Computed values

formula & symmetry & case & observed & method & remark & result \\
\hline
Rh$_{7}$Pt & Fm$\bar{3}$m & palladium atom occupying a platinum lattice site, site fraction 1/4 & - & r2SCAN & - & DOS within ~0.4 eV of E$_{F}$ 1.371 states/eV per atom \\
WRhPt & I4mm & - & - & PBEsol & - & bulk modulus B$_{0}$ 293 GPa \\
ordered Ta$_{0.5}$Nb$_{0.5}$As$_{0.5}$P$_{0.5}$ & P1 & tin atom occupying a phosphorus lattice site (next to 2 Nb and 4 Ta), site fraction 1/12 & - & mBEEF & doubtful: it includes the strain energy of another functional's geometry & energy of substitution 3.10 eV \\
NaInSi2O6 & C2/c & (001) surface, 7.7 Å film & - & r2SCAN & - & surface energy σ 1.43 J/m^2 \\
ZnGa3Al12 & P4/mmm & neutral Al vacancy (site 4 of 5), 32-atom cell, from the pure elements & - & LDA & doubtful: it includes the strain energy of another functional's geometry & defect formation energy 0.29 eV \\
ordered In$_{0.5}$Ga$_{0.5}$S & P2$_{1}$/m & (010) surface, 11.0 Å thick & - & rVV10 & doubtful: it includes the strain energy of another functional's geometry & surface energy σ 0.33 J/m^2 \\
TiW$_{2}$NbSe$_{8}$ & P$\bar{6}$m2 & - & - & rVV10 & - & DOS within ~0.4 eV of E$_{F}$ 0.397 states/eV per atom \\
W$_{4}$Ni$_{9}$ & R$\bar{3}$m & (10$\bar{1}$1) surface, 7.9 Å thick & - & r2SCAN & - & DOS within ~0.2 eV of E$_{F}$ 1.132 states/eV per atom \\
CoPdAu$_{2}$Ni$_{3}$ & Imm2 & - & - & HSE06 & doubtful: the cells may be in different spin or electronic states, so their differences needn't come from the stated change & DOS within ~0.4 eV of E$_{F}$ 0.319 states/eV per atom; spin polarization near E$_{F}$ -29.62 % \\
ordered W$_{0.5}$Mo$_{0.5}$S$_{1.25}$Te$_{0.75}$ & P3m1 & neutral tellurium vacancy (site 2 of 3), relative to the pure elements, supercell of 48 atoms & - & OFR2 & doubtful: it includes the strain energy of another functional's geometry & defect formation energy 1.86 eV \\
CrSeI & Pmmn & isolated sheet, thickness 1 layer & - & HLE17 & - & largest single-site spin moment (m$_{max}$) 3.597 μ_B \\
NaNbO3 & R3c & - & volume 11.93 Å³/atom (84 K, diffraction) & SCAN & - & cell volume per atom 12.1 Å^3/atom \\